Simulation summary

spinel tritin tetranitride (r²SCAN-relaxed geometry) was studied in G₀W₀@PBE, where its computed direct gap E_g^dir equals 1.36 eV. Measurements on it find a band gap of 1.6 eV (γ, spinel, direct, approximate).
Within evGW0, forsterite (dimagnesium silicate) (Pnma) (r²SCAN-relaxed geometry) is found to have a computed direct gap E_g^dir of 8.74 eV. Experiment gives it an optical gap of 7.5 eV (forsterite, single crystal, onset of absorption, possibly excitonic, band gap may be higher, optical transmission).
cubic TaTl3S4 (I-43m) (cell and ions relaxed in r2SCAN+rVV10) was studied in an optimally tuned hybrid with spin-orbit coupling, where its computed direct gap E_g^dir equals 3.19 eV. In experiments on it, the band gap is 2.7 eV (optical absorption edge).
orthorhombic ZrLa2S5 (Pnma) was studied in HSE06 hybrid DFT, where its computed direct gap E_g^dir equals 1.86 eV.
hexagonal CuLa3GeSe7 (P6_3) (cell and ions relaxed in r2SCAN+rVV10) was studied in HSE06 hybrid DFT, where its computed direct gap E_g^dir equals 2.21 eV. As measured, CuLa3GeSe7 (P63) has a band gap of 2.0 eV (hexagonal, approximate value).
rhombohedral InNaSe2 (R-3m) (r²SCAN-relaxed geometry) was studied in DD-r²SCANH with spin-orbit coupling, where its computed direct gap E_g^dir equals 2.49 eV.
monoclinic BiBa6B3S12 (P2_1/c) was studied in revPBE+D3, where its computed direct gap E_g^dir equals 2.52 eV.
trigonal ZrSeS (P3m1) (cell and ions relaxed in r2SCAN+rVV10) was studied in GLLB-SC, where its computed direct gap E_g^dir equals 2.23 eV.
Gd2O3 (Ia-3) was studied in B3LYP, where its computed direct gap E_g^dir equals 5.48 eV. Measurements on Gd2O3 (C2/m) find an optical gap of 5.1 eV (roughly, at an unstated temperature, by electron energy-loss spectroscopy, on a thinned polycrystal).
Within HSEsol, farringtonite magnesium orthophosphate (P2_1/c) is found to have a computed direct gap E_g^dir of 7.13 eV.
triclinic cupric tungstate (P-1) was studied in HSE06+D3, where its computed direct gap E_g^dir equals 3.59 eV.
Within DD-r²SCANH, alpha-dysprosium sesquisulfide (r²SCAN-relaxed geometry) (remark: 4f levels left out) is found to have a computed direct gap E_g^dir of 1.80 eV. In experiments on it, the band gap is 1.77 eV (orthorhombic).
Within LC-ωPBE, monoclinic CuCdSe2O6 (P2_1/c) (r²SCAN-relaxed geometry) is found to have a computed direct gap E_g^dir of 9.23 eV.
monoclinic BeAlSiO5H (P2_1/c) was studied in HSEsol, where its computed direct gap E_g^dir equals 7.68 eV.
Within HSE06, corrected for spin-orbit coupling, orthorhombic AgVO8I2 (Pccn) is found to have a computed direct gap E_g^dir of 2.98 eV.
Within r²SCANh, calcite-type manganous carbonate is found to have a computed direct gap E_g^dir of 4.96 eV.
Na2ZnGe2Se6 (I4/mcm) (on the r2SCAN+rVV10 structure) was studied in CAM-B3LYP, where its computed direct gap E_g^dir equals 5.10 eV.
Within mBJ, CsSbS2 (P21/c) (on the r2SCAN+rVV10 structure) is found to have a computed direct gap E_g^dir of 2.54 eV.
bixbyite diindium trioxide was studied in B3LYP, where its computed direct gap E_g^dir equals 2.74 eV. Experimentally, it has an optical gap of 3.75 eV (cubic bixbyite).
Within HSE06+D3, ZnAs (Pbca) is found to have a computed direct gap E_g^dir of 1.43 eV.
cubic silver monoiodide (AgI) (F-43m) was studied in HSE06, corrected for spin-orbit coupling, where its computed direct gap E_g^dir equals 2.23 eV. As measured, it has a band gap of 2.8 eV (zincblende).
monoclinic BiVO8Se2 (P2_1/c) (r²SCAN-relaxed geometry) was studied in r²SCAN0, where its computed direct gap E_g^dir equals 4.59 eV.
antifluorite dipotassium monosulfide (cell and ions relaxed in r2SCAN+rVV10) was studied in PBE0, where its computed direct gap E_g^dir equals 4.27 eV.
Within r²SCANh, cubic dysprosium sesquioxide (Dy2O3) (Ia-3) (r²SCAN-relaxed geometry) (remark: 4f levels left out) is found to have a computed direct gap E_g^dir of 5.32 eV. In experiments on Dy2O3 (Ia-3), the band gap is 5.0 eV.